| compound | space group | system | expt. | functional | cell volume per atom [Å3/atom] |
|---|---|---|---|---|---|
| Zr3Cu | Pm-3m | -1% uniaxial strain along [111] | - | MEAM (force field) | 20.1 |
| intermetallic TiMo5 | P4/mmm | +2% uniaxial strain along [100] | - | EAM (force field) | 16.0 |
| indium aluminum antimonide InAlSb2 | P3m1 | - | - | r2SCAN+rVV10 | 31.9 |
| cadmium chloride CdCl2 | R-3m | +1.5% uniaxial strain along [1-100] | unstrained CdCl2 (R-3m): volume = 24.94 Å³/atom (diffraction) | PBE+D3(BJ) | 25.1 |
| ruthenium palladium nickel germanide RuPdNi2Ge4 | Pm | +2.25% biaxial strain in the (100) plane | - | MACE-MPA-0 (machine-learned potential) | 15.2 |
| Tl3AsSe3 | R3m | - | volume = 28.50 Å³/atom (diffraction) | PET-OMat-S (machine-learned potential) | 31.4 |
| SnPb3C2Ge2 | P3m1 | - | - | PBE | 23.6 |
| cadmium mercury telluride Cd3Hg2Te5 | R3m | at 1.5 GPa | - | r2SCAN | 34.2 |